DFT (r2SCAN) predicts that BaCa2Mg2Sn2 (space group R-3m) has a formation energy from the elements of -0.5 eV/atom.
When GeO2 (phase not stated) is measured, the formation enthalpy is -580 kJ/mol (298 K). SevenNet-l3i5+D3(BJ) (machine-learned potential) predicts that monoclinic germanium dioxide (space group No. 15) has a formation energy from the elements of -1.6 eV/atom.
PET-OMat-S (machine-learned potential) predicts that Zr5TiIr2 (space group P-4m2) has a formation energy from the elements of -0.5 eV/atom.
DFT (PBEsol) predicts that cubic lithium strontium tantalum oxide (LiSr₄Ta₃O₁₂) (space group No. 229) has a formation energy from the elements of -3.0 eV/atom.
As measured, CuInS2 (I-42d) has a formation enthalpy of -222 kJ/mol, or -0.574 eV per atom (give or take 0.034, from 902 to 1,110 K, by Knudsen-cell mass spectrometry). AM05 predicts that roquesite (copper indium sulfide) has a formation energy from the elements of -0.5 eV/atom.
DFT (PBEsol) predicts that Sc2Co2Si (space group C2/c) has a formation energy from the elements of -0.7 eV/atom.
rVV10 gives monoclinic hafnium zirconium titanium selenide (Hf₂Zr₂TiSe₁₀) (space group No. 8) a formation energy from the elements of -1.2 eV/atom.
BLYP predicts that monoclinic La-Ir-Zn compound La₅Ir₂Zn₅ (space group No. 12) (remark: doubtful: it includes the strain energy of another functional's geometry) has a formation energy from the elements of -0.5 eV/atom.
hybrid DFT (HSE06) predicts that Ta5W4 (space group I4/mmm) (remark: doubtful: it includes the strain energy of another functional's geometry) has a formation energy from the elements of -0.1 eV/atom.
MACE-MPA-0+D3(BJ) (machine-learned potential) gives monoclinic potassium lanthanum hafnium oxide (KLaHf₂O₆) (space group No. 12) a formation energy from the elements of -3.4 eV/atom.
hybrid DFT (HSE06) gives Mg2Pd2In3 (space group C2/m) (remark: doubtful: it includes the strain energy of another functional's geometry) a formation energy from the elements of -0.6 eV/atom.
SevenNet-l3i5 (machine-learned potential) predicts that orthorhombic Zn₂Cd₂SSeTe₂ (space group No. 38) has a formation energy from the elements of -0.5 eV/atom.